Calculated properties

HfTa₂TiO₈ (hafnium tantalum titanium oxide) (P2/m), pressurized to 7.5 GPa by MS-PBEl -> density of electronic states g(E) within roughly 0.4 eV on either side of the Fermi level 0.281 states/eV per atom, near-EF spin polarization 56.83 %, largest on-site spin moment 0.880 μB
Co4PtRh3 (R3m) by DFT-r2SCAN -> total magnetic moment per atom 1.27 μB/atom
IrMgIn3 (Pm-3m) by GW (G0W0@PBEsol) -> computed electronic band gap 0.00 eV
Fe5WSi4 (P4/mmm) by HSE12s -> atomic volume 10.3 Å^3/atom
PdO₂F (C222₁) by SCAN+rVV10 -> density of electronic states g(E) within roughly 0.2 eV on either side of the Fermi level 0.459 states/eV per atom
Co-Ag-Pd compound Co₂AgPd (P2₁/m), in the Co₂NiPd lattice by DFT-HSE06 -> density of electronic states g(E) within roughly 0.2 eV on either side of the Fermi level 0.289 states/eV per atom, near-EF spin polarization -33.22 %, largest on-site spin moment 2.148 μB
C₆H₈B₂O₄ (P1̄) by SevenNet-l3i5+D3(BJ) (machine-learned potential) -> atomic volume 8.3 Å^3/atom [lab value: volume 9.30 Å³/atom (293 K, diffraction)]
ZnCN2 (P63/mmc) by DFT-PBEsol -> Voigt–Reuss–Hill shear modulus 28.50 GPa, VRH Young's modulus 79.40 GPa, stiffness matrix element C11 157.2 GPa, stiffness matrix element C12 71.59 GPa, stiffness matrix element C13 86.97 GPa
beta-WB (Cmcm), +2.4% biaxial strain in the (001) plane by HSE03 -> computed electronic band gap 0.00 eV [lab value: unstrained WB (β, orthorhombic Bf CrB-type, Cmcm): band gap 0 eV (metallic, no gap)]
Sr₂AgAuO₄ (strontium silver gold oxide) (C2/m) by DFT-HSE06 -> cell parameter a 7.248 Å, cell length b 9.563 Å, cell length c 3.632 Å, density 7.179 g/cm3, mean nearest-neighbour (NN) spacing 2.159 Å, conventional unit cell angle β 91.56 °
ThCr2Si2-type BaCu₂S₂, [001], [100] shear strain component = +3.6% by DFT-PBEsol -> computed smallest valence-to-conduction band gap at the same k-point 0.377 eV [lab value: unstrained BaCu2S2 (α, Pnma): band gap 2.3 eV]
Cu-In compound CuIn₅ (P4/mmm), -1.5% equibiaxial strain in (100) by PET-MAD-S 1.6 (machine-learned potential) -> energy relative to the unstrained structure 1.252 meV atom⁻¹, average in-plane stress (tensile positive) -0.498 GPa